Calculated properties

Compound  Space group  Theory  Remark  Energy of formation [eV/atom]  lab value
ZnTa2Se6  P42/mnm  DFT (PBEsol)  -  -0.49  -
Zn4SeS2Te  Cm  DFT (PBEsol)  -  -0.63  -
LaTi3  P-6m2  hybrid DFT (HSE06)  -  0.32  -
CaAgAsO4  I-4  DFT (PBEsol)  -  -1.60  -
Lu2TiO5  C2/c  WC  doubtful: it includes the strain energy of another functional's geometry  -3.51  -
orthorhombic platinum monogermanide  -  rSCAN  doubtful: it includes the strain energy of another functional's geometry  -0.47  formation enthalpy -91 kJ/mol (by direct synthesis calorimetry)
PbZn3S2Te2  R3m  vdW-DF-cx  -  -0.49  -
Cu2HgSiSeS3  Cm  DFT (r2SCAN)  -  -0.47  -
HfNbCr4  F-43m  MACE-MPA-0 (machine-learned potential)  -  -0.10  -
Cs2Na2HgSb2  R-3m  BLYP+D3(BJ)  -  -0.35  -
ullmannite-type IrBiSe  -  hybrid DFT (HSE06)  doubtful: it includes the strain energy of another functional's geometry  -0.43  -
NaGaBr3  C2/m  PET-OMat-S (machine-learned potential)  doubtful: it relaxed to a cell whose proportions differ from the given one's by over 8%  -1.24  -
PtIr3Ge2Si2  Amm2  DFT (PBEsol)  -  -0.37  -
Al2NP  P3m1  vdW-DF3-opt1  doubtful: it includes the strain energy of another functional's geometry  -0.82  -
Ru5GeSi4  P4/mmm  DFT (r2SCAN)  -  -0.56  -
In2Ga3PAs4  R3m  DFT-LDA  -  -0.27  -